DFT results

compound; symmetry; method; remark; average volume per atom [Å^3/atom]; experiment
rhombohedral uranyl difluoride; R-3m; rVV10; -; 15.6; volume 16.03 Å³/atom (diffraction)
orthorhombic Pb2SnFe2V; Amm2; r²SCAN; -; 20.3; -
triclinic Pt2S3Te; P1; r2SCAN+D3(BJ); -; 20.0; -
monoclinic SiC3O8; C2; HSE06; -; 10.0; -
monoclinic MoVTi3C5; Cm; r2SCAN+SOC; -; 9.9; -
aragonite calcium carbonate; -; r²SCAN; -; 11.2; volume 11.35 Å³/atom (diffraction)
Mn7As2P2; Amm2; PET-OMat-S (machine-learned potential); -; 13.0; -
orthorhombic La5PAs4; Immm; r2SCAN+D3(BJ)-ATM; -; 29.1; -
tetragonal GaZr4B; P4/mcc; r²SCAN; -; 18.4; -
Cu3Au-type Pt3V; -; SevenNet-l3i5 (machine-learned potential); -; 15.1; volume 14.49 Å³/atom (diffraction)
trigonal Ga2Fe2S5; P-3m1; r2SCAN+rVV10; not the ground state; 18.9; -
monoclinic Cu2GeO3; Cc; r²SCAN; -; 12.4; -